DFT results

According to PBE, InGaAlP3 (space group Cm) has an aggregate compressional wave velocity VP of 5.861 km s⁻¹, a vt (polycrystal) of 3.354 km s⁻¹ and a Debye temperature derived from elastic moduli of 392.7 K.

According to PET-MAD-S 1.6 (machine-learned potential), Al2GaBN4 (space group Fmm2, #42) has an aggregate compressional wave velocity VP of 9.611 km s⁻¹, a vt (polycrystal) of 5.458 km s⁻¹ and a Debye temperature derived from elastic moduli of 855.8 K.

At the SCAN level, rocksalt SnSe shows an aggregate compressional wave velocity VP of 3.989 km s⁻¹, a vt (polycrystal) of 2.300 km s⁻¹ and a Debye temperature derived from elastic moduli of 253.4 K. In the lab, SnSe (Pnma) shows a longitudinal speed of sound of 2730 m/s (ultrasonic pulse echo) and a transverse speed of sound of 1250 m/s (ultrasonic pulse echo). In the lab, SnSe (orthorhombic, Pnma) shows a Debye temperature of 210 K (80 K).

According to SevenNet-l3i5 (machine-learned potential), rocksalt MnS (remark: not the ground state) has an aggregate compressional wave velocity VP of 4.908 km s⁻¹, a vt (polycrystal) of 3.062 km s⁻¹ and a Debye temperature derived from elastic moduli of 392.4 K. Measurements on it find a Debye temperature of 420 K (NaCl structure, from elastic constants, from measured elastic constants).

According to MACE-MPA-0 (machine-learned potential), SnPdY (space group F-43m, #216) has an aggregate compressional wave velocity VP of 3.591 km s⁻¹, a vt (polycrystal) of 1.609 km s⁻¹ and a Debye temperature derived from elastic moduli of 184.7 K.

According to CHGNet 0.3.0 (machine-learned potential), cubic Laves phase Al2Dy has an aggregate compressional wave velocity VP of 3.992 km s⁻¹, a vt (polycrystal) of 1.406 km s⁻¹ and a Debye temperature derived from elastic moduli of 174.4 K.

At the SevenNet-l3i5 (machine-learned potential) level, In5CuSe8 (space group F-43m, #216) shows an aggregate compressional wave velocity VP of 3.530 km s⁻¹, a vt (polycrystal) of 1.550 km s⁻¹ and a Debye temperature derived from elastic moduli of 174.8 K.

At the EAM (force field) level, Co4MoAl (space group F-43m, #216) shows an aggregate compressional wave velocity VP of 5.442 km s⁻¹, a vt (polycrystal) of 2.816 km s⁻¹ and a Debye temperature derived from elastic moduli of 396.6 K.

According to PBE, AlN has an aggregate compressional wave velocity VP of 10.55 km s⁻¹, a vt (polycrystal) of 6.158 km s⁻¹ and a Debye temperature derived from elastic moduli of 924.8 K. In experiments on it, the longitudinal speed of sound is 11 km/s, the transverse speed of sound is 6280 m/s (ceramic) and the Debye temperature is 966 K (single crystal, from elastic constants, average of measured single-crystal elastic constants).

At the MACE-MPA-0 (machine-learned potential) level, CsCl-type HgLa (space group Pm-3m, #221) shows an aggregate compressional wave velocity VP of 2.684 km s⁻¹, a vt (polycrystal) of 1.260 km s⁻¹ and a Debye temperature derived from elastic moduli of 135.7 K.

According to SevenNet-0 (machine-learned potential), Zn3MgSe4 (space group Pm-3m, #221) has an aggregate compressional wave velocity VP of 4.426 km s⁻¹, a vt (polycrystal) of 2.358 km s⁻¹ and a Debye temperature derived from elastic moduli of 289.6 K.

At the PBEsol level, double perovskite InAgCs2Br6 (space group Fm-3m, #225) (remark: doubtful) shows an aggregate compressional wave velocity VP of 2.777 km s⁻¹, a vt (polycrystal) of 1.196 km s⁻¹ and a Debye temperature derived from elastic moduli of 126.1 K.

According to SevenNet-0 (machine-learned potential), CsCl-type MoTa has an aggregate compressional wave velocity VP of 4.636 km s⁻¹, a vt (polycrystal) of 1.763 km s⁻¹ and a Debye temperature derived from elastic moduli of 231.9 K.

At the CHGNet 0.3.0 (machine-learned potential) level, B2 CoAl (space group Pm-3m) (on the lattice of CoFe) shows an aggregate compressional wave velocity VP of 6.670 km s⁻¹, a vt (polycrystal) of 3.213 km s⁻¹ and a Debye temperature derived from elastic moduli of 477.9 K. As measured, unstrained CoAl (Pm-3m) has a Debye temperature of 630 K (calorimetric, adiabatic low-temperature calorimetry).

At the CHGNet 0.3.0 (machine-learned potential) level, ZrV (space group Pm-3m, #221) (remark: not the ground state) shows an aggregate compressional wave velocity VP of 5.207 km s⁻¹, a vt (polycrystal) of 1.963 km s⁻¹ and a Debye temperature derived from elastic moduli of 251.1 K.

According to PBE, Cu3Au-type SnPd3 has an aggregate compressional wave velocity VP of 4.400 km s⁻¹, a vt (polycrystal) of 2.146 km s⁻¹ and a Debye temperature derived from elastic moduli of 281.5 K.

According to PET-OMat-S (machine-learned potential), fcc Sc has an aggregate compressional wave velocity VP of 5.023 km s⁻¹, a vt (polycrystal) of 2.600 km s⁻¹ and a Debye temperature derived from elastic moduli of 297.7 K. When Sc (P63/mmc) is measured, the longitudinal speed of sound is 5.57 km/s (polycrystal, transducer transit time), the transverse speed of sound is 3.07 km/s (polycrystal, transducer transit time) and the Debye temperature is 360 K (low-temperature value).

At the MACE-MPA-0 (machine-learned potential) level, rocksalt ScN (space group Fm-3m, #225) shows an aggregate compressional wave velocity VP of 9.808 km s⁻¹, a vt (polycrystal) of 6.204 km s⁻¹ and a Debye temperature derived from elastic moduli of 899.9 K. When it is measured, the Debye temperature is 721 K.

At the PBEsol level, YPtBi (space group F-43m) shows an aggregate compressional wave velocity VP of 3.786 km s⁻¹, a vt (polycrystal) of 2.022 km s⁻¹ and a Debye temperature derived from elastic moduli of 231.6 K. As measured, it has a Debye temperature of 222 K (single crystal, calorimetric, relaxation calorimetry).

According to SevenNet-l3i5 (machine-learned potential), Cs2ClBr (space group Fm-3m, #225) has an aggregate compressional wave velocity VP of 2.340 km s⁻¹, a vt (polycrystal) of 1.216 km s⁻¹ and a Debye temperature derived from elastic moduli of 118.4 K.

According to vdW-DF, LiMg (space group P4/mmm) has an aggregate compressional wave velocity VP of 6.027 km s⁻¹, a vt (polycrystal) of 3.645 km s⁻¹ and a Debye temperature derived from elastic moduli of 436.8 K.

According to PET-OMat-S (machine-learned potential), FeSi-type RuSi (space group P213, #198) has an aggregate compressional wave velocity VP of 6.165 km s⁻¹, a vt (polycrystal) of 3.277 km s⁻¹ and a Debye temperature derived from elastic moduli of 460.6 K.

At the PET-OMat-S (machine-learned potential) level, NiVSi (space group F-43m, #216) shows an aggregate compressional wave velocity VP of 6.748 km s⁻¹, a vt (polycrystal) of 3.600 km s⁻¹ and a Debye temperature derived from elastic moduli of 501.2 K.

According to PET-OMat-S (machine-learned potential), Ga2Au (space group Fm-3m, #225) has an aggregate compressional wave velocity VP of 3.365 km s⁻¹, a vt (polycrystal) of 1.397 km s⁻¹ and a Debye temperature derived from elastic moduli of 173.9 K. Experimentally, Ga2Au (Fm-3m) has a Debye temperature of 140 K (from 197Au recoil-free fraction, Mössbauer recoil-free fraction).